DFT results

compound, symmetry, system, functional, net magnetization [μ_B/atom], expt.
Co-Ag-Al compound Co2AgAl, P-6m2, -, SCAN, 0.76, -
FeYSi2O7, C2, -, PBE+U, 0.00, -
Hf-Ti-Ga compound Hf3Ti2Ga3, P63/mcm, "biaxial ε_∥ = +0.8%, (0001) plane", DFT (r2SCAN), 0.21, -
strontium lanthanum ruthenium oxide Sr2LaRuO6, R-3, -, AM05, 0.30, -
Ni, Fm-3m, +1.6% uniaxial strain along [001], DFT (PBEsol), 0.62, unstrained Ni (Fm-3m): saturation moment per atom = 0.6 μB (bulk)
Co-Pt-Ni compound Co2PtNi, Cmmm, -, revTPSS, 1.15, -
CoTiO2Br2, -, sheet, WC, 0.49, -
Nd-Ni-Pd-Al compound NdNiPdAl3, P63/mmc, "biaxial ε_∥ = -1%, (0001) plane", DFT (PBEsol), 0.56, -
La2PdNiAl6, P4mm, -, DFT (PBE), 0.00, -
MgZn2-type Fe2Sc, -, "biaxial ε_∥ = -2%, (10-10) plane", DFT (PBEsol), 0.74, "unstrained Fe2Sc (P63/mmc): net moment = 0.967 μB/atom (at 4.2 K, by magnetometry)"
cesium manganese zirconium fluoride CsMnZrF7, Cmcm, -, DFT (r2SCAN), 0.50, -
Cu2CoSnSe4 (copper cobalt tin selenide), C2, -, DFT (PBEsol), 0.00, -
LiFeNbO4, Imma, +4.5% shear strain between [100] and [010], vdW-DF-C09, 0.57, -
V2W2Se3Te5, P3m1, -, DFT (LDA), 0.12, -
FeInPBr, P4mm, -, rev-vdW-DF2, 0.55, -
TiRuO4, Pmn21, -, DFT (PBEsol), 0.01, -
iron cobalt boride FeCoB2, I-4m2, "biaxial ε_∥ = -0.75%, (001) plane", DFT (LDA), 0.37, -
Rh-Co-Ni-Al compound Rh2CoNiAl4, P4/mmm, -, DFT (r2SCAN), 0.04, -
B2 CoFe, Pm-3m, -, DFT (PBEsol), 2.24, "saturation moment per atom = 2.35 μB (CsCl type (B2), atomically ordered)"
lutetium iron oxide LuFe2O4, C2/m, "biaxial ε_∥ = -1%, (001) plane", PW91, 0.00, "unstrained LuFe2O4 (R-3m): net moment = 0.414 μB/atom (a saturated moment, from the magnetisation)"
Co-Rh compound CoRh, P-6m2, -, DFT (PBE), 1.24, -
hafnium vanadium oxide HfVO4, P-421m, "biaxial ε_∥ = -1%, (001) plane", DFT (PBE), 0.17, -
Co3RuGeSi3, R3, "biaxial ε_∥ = -0.75%, (0001) plane", DFT (PBEsol), 0.11, -
Ti2Ni2N3F3, R3, -, DFT (PBE), 0.40, -
vanadium cobalt germanide V6Co7Ge16, Fm-3m, -, DFT (PBE), 0.26, -
tantalum cobalt nickel boride Ta3Co2NiB, Fd-3m, -, DFT (PBE), 0.00, -
PdFeAsCl, Pmm2, with the lattice vectors of FeNiAsCl, DFT (PBEsol), 0.74, -
Ba3NbV2O9, P1, -, PBE+U, 0.20, -
MnLiGe2O6, C222, -, DFT (r2SCAN), 0.00, -
cadmium manganese oxide Cd3MnO4, Pm-3m, -, DFT (LDA), 0.00, -
CrNbN2, P4/mmm, -, DFT (PBE), 0.56, -
Mn2Rh3Au3, P-4m2, -, LDA (VWN), 0.93, -